Na4TiS4 [#62] / hybrid DFT (HSE06) / calculated least direct gap: 3.68 eV
YbYInH2 [#107] / DFT (r2SCAN) / density: 7.14 g/cm³ / energy above competing phases: -19 meV/atom / cohesive energy: 3.39 eV/atom / states at Fermi level: 0.59 per eV per atom
Bi(NH2)S [#71] / G0W0 with spin-orbit coupling / calculated band gap: 1.19 eV
zinc aluminum sulfide [#121] / r2SCAN, Reuss's bound at 300 K / Reuss bulk modulus at 300 K by r2SCAN: 51 GPa
tetragonal LaOCl [P4/nmm] / DFT (r2SCAN) / formation energy: -3.51 eV/atom; vs experimental value: formation enthalpy -1028 kJ/mol, or -3.551 eV/atom (powder, 298 K, oxide melt drop solution calorimetry)
BeGa2O4 [#164] / hybrid DFT (HSE06) / calculated least direct gap: 5.04 eV
SnSiP [#164] / DFT (r2SCAN) / root-mean-square Fermi velocity: 8.34 10⁵ m/s / difference between the highest and the lowest plasma frequency in r2SCAN: 4.70 eV
ordered W0.5Mo0.5O3 [#146] / r2SCAN+rVV10 / static dielectric constant: 27.6
Ba2GeS4 [#62] / r2SCAN+rVV10 / net magnetic moment: 0.00 μB/atom
ordered W0.25Mo0.75Se0.5S1.5 [#187] / r2SCAN+D4 / density: 6.05 g/cm³ / energy above competing phases: 24 meV/atom
NaSnP [#186] / hybrid DFT (HSE06) / calculated band gap: 1.06 eV; vs experimental value: optical gap 0.95 eV (from a Tauc plot for an indirect gap, at an unstated temperature, by diffuse reflectance)
BaPt6B4 [#164] / DFT (r2SCAN) / density: 12.73 g/cm³ / energy above competing phases: 4 meV/atom / cohesive energy: 6.04 eV/atom / states at Fermi level: 0.28 per eV per atom